| crystal | symmetry | system | functional | remark | result | measured |
|---|---|---|---|---|---|---|
| NbZr2 | P6/mmm | on the lattice of HfZr2 | SOGGA | without LO-TO splitting | highest-frequency Γ mode without LO–TO splitting 158 cm^-1 | - |
| InSiS3 | P-31m | - | r2SCAN+D3(BJ) | - | V/N 21.8 Å³/atom | - |
| AlB2-type TiB2 | P6/mmm | +2.4% biaxial strain in the (10-10) plane | AM05 | - | lowest q = 0 optical phonon frequency ν_opt (minus sign if imaginary) 483.6 cm^-1 | - |
| ordered In0.25Ga0.5Al0.25Sb | P-42m | - | r2SCAN+D3(BJ) | doubtful: it includes the strain energy of another functional's geometry | enthalpy of formation -0.21 eV atom⁻¹ | - |
| ZrPtZn | P-62m | - | PBEsol+SOC | - | N(E) within ~0.2 eV of EF 0.585 states/eV per atom | - |
| NiAs-type beryllium selenide | - | - | GGA-PBEsol | without LO-TO splitting | highest-frequency Γ mode without LO–TO splitting 514 cm^-1 | BeSe (F-43m): highest zone-centre phonon 501 cm⁻¹ (film, Raman scattering) |
| ordered In0.25Ga0.5Al0.25As | R3m | - | GGA-PBEsol | - | enthalpy of formation -0.29 eV atom⁻¹ | - |
| GaAlPBi | Pmm2 | - | PET-OMAD-S (machine-learned potential) | - | G_VRH 23.81 GPa; VRH Young's modulus 62.63 GPa; isotropic Poisson ratio (VRH) 0.315; polycrystalline P-wave velocity 4.006 km s⁻¹; isotropic aggregate VS 2.081 km s⁻¹; elastic-constant Debye temperature TD 235.8 K | - |